Compound, Symmetry, System, observed, Method, Remark, Result
magnesium germanium nitride (MgGeN2), "R-3m, #166", -, -, PBEsol, -, formation energy -0.48 eV/atom
Co2Hf3Ni2Si5, "Pmm2, #25", -, -, SevenNet-l3i5 (machine-learned potential), -, shear modulus (Hill average) 37.68 GPa; Young's modulus (Hill average) 104.5 GPa; Poisson's ratio (Hill average) 0.387; longitudinal speed of sound in a polycrystal 5.005 km/s; transverse speed of sound in a polycrystal 2.149 km/s; elastic Debye temperature 290.3 K
Ga2Al2N3Sb, R3m, -, -, PET-MAD-S 1.6 (machine-learned potential), doubtful: the cell is unstable against strain in DFT, elastic constant C44 3.42 GPa; Poisson's ratio (Hill average) 0.365
Sn4Se5S, C2/m, -, -, r2SCAN-L, -, density of states within about 0.2 eV of the Fermi level 0.312 states/eV per atom
BaCuMnSe3, "P2_1/m, #11", -, -, SevenNet-0 (machine-learned potential), -, lowest optical phonon at the zone centre (negative if imaginary) 38.25 cm⁻¹
Ag2CoSc3, "Cmmm, #65", -1.2% (001) biaxial strain, -, HISS, -, "density of states within about 0.4 eV of the Fermi level 0.509 states/eV per atom; energy relative to the unstrained cell 1.898 meV/atom; mean in-plane stress, positive in tension -1.350 GPa"
AlGa4InP6, "Pmm2, #25", -, -, GFN1-xTB (tight binding), -, volume 22.7 Å³/atom
Ag4AuCuTe8V2, "I-4m2, #119", -, -, r2SCAN, -, volume 31.1 Å³/atom
LaOS, "Cmce, #64", -1.2% (010) biaxial strain, -, PBEsol, -, electron effective mass 0.63 m_e
Co2Ga2Ge, P-3m1, +1% biaxial strain in the (0001) plane, -, r2SCAN, -, "density of states within about 0.2 eV of the Fermi level 0.658 states/eV per atom; energy relative to the unstrained cell 2.736 meV/atom; mean in-plane stress, positive in tension 3.243 GPa"
γ-Ge3N4, Fd-3m, "-2.4% biaxial strain in the (110) plane, other dimensions held", unstrained Ge3N4 (Fd-3m): refractive index = 2.4 (Brillouin scattering combined with laser ultrasonics), HSE06, -, onset of strong absorption (10 per μm) 5.767 eV; reflectance at 589 nm 15.68 %; refractive index at 589 nm 2.311; extinction coefficient at 589 nm 0.000; refractive index at 193 nm 2.932; extinction coefficient at 193 nm 0.324
TlPb2F5, I4/mmm, on the lattice of CsPb2F5, -, vdW-DF3-opt2, -, elastic constant C33 22.41 GPa; elastic constant C44 3.52 GPa; Poisson's ratio (Hill average) 0.307